Computed values

La3SnO2 (I4/mmm)
functional: r2SCAN meta-GGA
volume: 23.8 Å³/atom

beta-BiFeO3 (Pnma)
functional: r²SCAN+rVV10
volume: 11.8 Å³/atom
measured: BiFeO3 (R3c): volume 12.47 Å³/atom (295 K, diffraction)

Al2SbP (P-4m2)
functional: HSE06 hybrid DFT
volume: 24.6 Å³/atom

Ce2(CN2)N2 (P-3m1)
functional: r2SCAN meta-GGA
volume: 15.1 Å³/atom

Cu8In7AlSe8S8 (C2)
functional: r²SCANh
volume: 22.4 Å³/atom

B1 rubidium fluoride
functional: r2SCAN meta-GGA
volume: 22.4 Å³/atom
measured: volume 22.43 Å³/atom (diffraction)

Gd4Ni3Bi8 (P-4m2)
functional: r2SCAN meta-GGA
volume: 25.8 Å³/atom

Na2Zn2Se3 (C2/c)
functional: r²SCAN+rVV10
volume: 22.8 Å³/atom

Sb4Te2S (R-3m)
functional: r²SCAN+rVV10
volume: 30.4 Å³/atom

In2BiS (I4_1/amd)
functional: r²SCAN+rVV10
volume: 26.1 Å³/atom

Hf6Co23 (Fm-3m)
functional: r2SCAN meta-GGA
volume: 12.8 Å³/atom

V5Al4 (I4/mmm)
functional: r2SCAN meta-GGA
volume: 14.2 Å³/atom

Mg2Ag3Ga (Cmmm)
functional: r2SCAN meta-GGA
volume: 17.5 Å³/atom

Ti2Ta3B6 (Cmmm)
functional: r2SCAN meta-GGA
volume: 10.3 Å³/atom

Cd3Pt(H2PO3)8·4H2O (P1)
functional: r²SCAN+rVV10
volume: 10.1 Å³/atom

Ba3Hf2O7 (I4/mmm)
functional: r2SCAN meta-GGA
volume: 15.8 Å³/atom

SrCa7Ge16O40 (Cm)
functional: r²SCANh
volume: 10.8 Å³/atom

NdCo4Sn6 (I-42m)
functional: r²SCAN+rVV10
volume: 18.9 Å³/atom

SbTeSe (C2/m)
functional: optB86b-vdW
volume: 30.1 Å³/atom

Bi2Os2O7 (Fd-3m), without spin polarization
functional: r2SCAN meta-GGA
volume: 12.6 Å³/atom

CaZn11 (I4_1/amd)
functional: r2SCAN meta-GGA
volume: 15.5 Å³/atom

NdCoSi2 (Cmcm)
functional: r2SCAN meta-GGA
volume: 17.1 Å³/atom

Sb7O6F9 (Aem2)
functional: r2SCAN meta-GGA
volume: 17.1 Å³/atom

SrV2O6 (Pnma)
functional: HSE06 hybrid DFT
volume: 12.6 Å³/atom
measured: volume 12.49 Å³/atom (diffraction)